Calculated properties

With DFT (PBEsol), we obtain for CoZnO₂ [P3m1] (+2.4% (0001) biaxial strain) a mean atomic volume of 12 Å³/atom.

Calculations on La₂Si₂O₇ [Fd-3m] with MACE-MPA-0+D3(BJ) (machine-learned potential) yield a wavenumber of the lowest-lying optical phonon at the Brillouin zone centre (negative if imaginary) of 53.51 cm-1.

Calculations on CuSe [Fm-3m] with DFT (r2SCAN) yield an enthalpy of formation of -0.1 eV atom⁻¹. As measured, CuSe (P63/mmc) has a formation enthalpy of -33.5 kJ/mol (powder, 298.15 K, EMF).

With GFN1-xTB (tight binding), we obtain for InGa₂P₃ [I-4m2] (under +6.75% shear between [100] and [001]) an E(ε) − E(0) of 15.09 meV atom⁻¹ and a shearing stress of 3.060 GPa.

Calculations on TaMo [Cmmm] (+1.6% biaxial strain in the (001) plane) with DFT (PBE) yield a density of electronic states g(E) within roughly 0.2 eV on either side of the Fermi level of 0.727 states/eV per atom, a ⟨vF⟩ of 6.526 10⁵ m/s, an E(ε) − E(0) of 8.004 meV atom⁻¹ and a mean biaxial stress (tension positive) of 4.624 GPa.

With DFT (PBE), we obtain for CdGeCS [Pmm2] an enthalpy of formation of 0.3 eV atom⁻¹.

Calculations on ZrSi₅C₄Ge₂ [R3] with DFT (PBEsol) yield a hole effective mass (harmonic mean over directions) of 0.446 m₀.

With DFT (PBEsol), we obtain for Pb₃LaTa₃O₁₂ [R3m] (uniaxial [0001] strain of -1%) an electron effective mass m* of 0.66 m₀.

With DFT (r2SCAN), we obtain for rocksalt AgCl [Fm-3m] (remark: without LO-TO splitting) a highest phonon wavenumber at q = 0 (without LO–TO splitting) of 121 cm-1. Experiment gives AgCl (Fm-3m) a highest zone-centre phonon of 105 cm⁻¹ (290 K, far-infrared reflection).

Calculations on HfWCSi [R3m] (-1% (0001) biaxial strain) with DFT (PBEsol) yield a mean atomic volume of 14 Å³/atom.

Calculations on Ba₂ZrTiO₆ [P4mm] (uniaxial [100] strain of +1%) with rigid-ion Morse (force field) (remark: doubtful) yield an E(ε) − E(0) of 1.107 meV atom⁻¹ and a uniaxial stress (tension positive) of 2.551 GPa.

With DFT (PBE), we obtain for La₃Ti₂AlO₉ [P-3m1] a magnetization M of 0.1 μB/atom.

With DFT (PBE), we obtain for Pt₂ZrGeN₄ [Cm] (remark: doubtful: it includes the strain energy of another functional's geometry) an enthalpy of formation of 0.4 eV atom⁻¹.

With DFT (PBEsol), we obtain for RuCo₂PtSi₈ [Pmmm] a density of electronic states g(E) within roughly 0.4 eV on either side of the Fermi level of 0.338 states/eV per atom.

With DFT (PBE), we obtain for Cd₅ZnS₆ [R3] (constrained to the Cd₅ZnSe₆ lattice) a calculated smallest direct gap of 0.962 eV.

With DFT (LDA), we obtain for Mn6AlSnC2 [P4/mmm] a magnetization M of 0.7 μB/atom.

With PET-OMat-S (machine-learned potential), we obtain for L12 Pt₃Fe (remark: without LO-TO splitting) a highest phonon wavenumber at q = 0 (without LO–TO splitting) of 180 cm-1.

With GFN1-xTB (tight binding), we obtain for NiSi2 [Fm-3m] (-3% uniaxial strain along [001]) an E(ε) − E(0) of 1.058 meV atom⁻¹ and a uniaxial stress (tension positive) of -0.394 GPa.

Calculations on alpha-Li₃N (-1% (0001) biaxial strain) with DFT (PBEsol) yield a lattice parameter a of 3.573 Å, a cell parameter along the c axis of 3.853 Å, a ρ_calc of 1.358 g cm⁻³, a mean distance to the closest neighbouring atom of 1.995 Å, a min. Li–1NN distance of 1.926 Å and a largest Li–ligand distance in the first coordination shell of 2.063 Å. Experiment gives unstrained Li3N (P6/mmm) a = 3.66, c = 3.89 Å and a density of 1.28 g/cm³.

Calculations on NbTaN₂ [P-3m1] (constrained to the HfTaN₂ lattice) with PET-OMat-S (machine-learned potential) yield a wavenumber of the lowest-lying optical phonon at the Brillouin zone centre (negative if imaginary) of 126.0 cm-1.

Calculations on Ni₉Al₂Ge [P4/mmm] (+1.5% (100) biaxial strain) with DFT (r2SCAN) (remark: doubtful) yield a density of electronic states g(E) within roughly 0.4 eV on either side of the Fermi level of 0.602 states/eV per atom and a spin polarisation in the vicinity of the Fermi level of -44.87 %.

With PET-OMAD-S (machine-learned potential), we obtain for YInAl₂N₄ [P2/m] a mean atomic volume of 11 Å³/atom.

With HSE06@PBE, we obtain for LiAsSe₂ [Cm] a calculated smallest direct gap of 0.847 eV. As measured, LiAsSe2 (Cc) has a band gap of 1.11 eV (powder).

With DFT (r2SCAN), we obtain for Hf₃ZrO₈ [C222] a ρ_calc of 7.481 g cm⁻³, a mean distance to the closest neighbouring atom of 2.053 Å, a lattice parameter a of 5.640 Å, a lattice constant b of 10.53 Å, a cell parameter along the c axis of 5.640 Å and an average distance from the Zr site to its 6 nearest neighbors of 2.097 Å.